compound; space group; case; theory; remark; result; expt.
LaPS; Pnma; -; PBEsol; -; calculated smallest direct gap 0.639 eV; -
K₂PbCd₂Te₄; C2/m, no. 12; -2% uniaxial strain along [100]; PBEsol; -; calculated smallest direct gap 1.514 eV; -
CsRbLi2SiO4; P-1; -; HSE06; -; calculated smallest direct gap 6.008 eV; -
Ta2MoO8; Cmmm; -; HSE06; -; calculated smallest direct gap 1.370 eV; -
La₃YLu₂O₉; P3m1, no. 156; -; PBEsol; -; calculated smallest direct gap 3.812 eV; -
Ag2GeS3; Cc; +3% biaxial strain in the (001) plane, other dimensions held; HSE06; -; calculated smallest direct gap 1.292 eV; unstrained Ag2GeS3 (Cmc21): smallest direct gap 2.13 eV (powder, UV-vis diffuse reflectance)
ZnO; F-43m; +1.12% shear strain between [110] and [001]; PBEsol+U; -; calculated smallest direct gap 0.952 eV; unstrained ZnO (zinc blende, F-43m): band gap 3.27 eV
Ag₂CdSnTeS₂Se; Cm, no. 8; -; MS2; doubtful: the gap is so narrow that the bands may be crossed or inverted; calculated smallest direct gap 0.132 eV; -
Cs₂ZnCdAs₂; P4̄m2, no. 115; -; r²SCAN; -; calculated smallest direct gap 0.251 eV; -
MgCl₂; -; 2D form, -0.5% biaxial strain in its plane; HSE12s; -; "calculated smallest direct gap 7.695 eV; directionally averaged hole effective mass (harmonic mean) 0.929 mₑ; energy relative to the unstrained structure 0.335 meV atom⁻¹; mean normal membrane stress (tension positive) -0.262 N/m"; -
Ba2PbSn2O7; I4/mmm; at 10 GPa; HSE06; -; calculated smallest direct gap 4.883 eV; -
SnO; Cmce, no. 64; at 2 GPa; HSE06+D3; -; "calculated smallest direct gap 2.326 eV; directionally averaged hole effective mass (harmonic mean) 0.721 mₑ"; SnO (P4/nmm) at ambient pressure: smallest direct gap 2.27 eV
NaAgGa₂Te₄; I4̄2m, no. 121; -; PBEsol; doubtful: the gap is so narrow that the bands may be crossed or inverted; calculated smallest direct gap 0.091 eV; -
KRbCd₂Ir₂Cl₁₂; C2, no. 5; +1% uniaxial strain along [100]; r²SCANh; -; calculated smallest direct gap 3.482 eV; -
CuAl₅Se₈; F4̄3m, no. 216; -; HSE06; -; calculated smallest direct gap 1.669 eV; -
MoH₃F₃; R3m, no. 160; at 12 GPa; evGW0@r²SCAN; -; calculated smallest direct gap 5.884 eV; -
Ga₇AlTeSe₇; P3m1, no. 156; -; evGW0@PBEsol; -; calculated smallest direct gap 1.668 eV; -
SeO3; P-421c; at 2 GPa; GW (G0W0 from r²SCAN); -; calculated smallest direct gap 5.292 eV; -
Hf₄ZrS₆Se₄; P3m1, no. 156; -; HSE06+D3; -; calculated smallest direct gap 2.046 eV; -
HgMg2Zn2STe4; P1; on the lattice of HgZn2Cd2STe4; B1WC; -; calculated smallest direct gap 1.784 eV; -
Si₂GeSn; Pmm2, no. 25; +1.5% biaxial strain in the (001) plane; B3PW91; -; calculated smallest direct gap 1.356 eV; -
InGa6As6Sb; R3m; -; SOGGA11-X; -; calculated smallest direct gap 1.867 eV; -
Ba₂InGaO₅; Cm, no. 8; +1% biaxial strain in the (001) plane; HSE06; -; calculated smallest direct gap 3.638 eV; -
GaSCl; Amm2, no. 38; +0.75% biaxial strain in the (001) plane; HSE06+D3; -; "calculated smallest direct gap 4.298 eV; directionally averaged hole effective mass (harmonic mean) 1.967 mₑ; energy relative to the unstrained structure 0.258 meV atom⁻¹; average of the two in-plane principal stresses (tension taken as positive) 0.484 GPa"; -